Computed values

When Au2PSe [R-3m] is calculated with HSE12s, the volume is 18.5 Å³ per atom.
When α-strontium metasilicate [C2/c, monoclinic] ([010] axis strained uniaxially by -1.2%) is calculated with PET-OMat-S (machine-learned potential), the volume is 15.3 Å³ per atom. As measured, unstrained SrSiO3 (C2/c) has a volume of 14.87 Å³/atom (293 K, diffraction).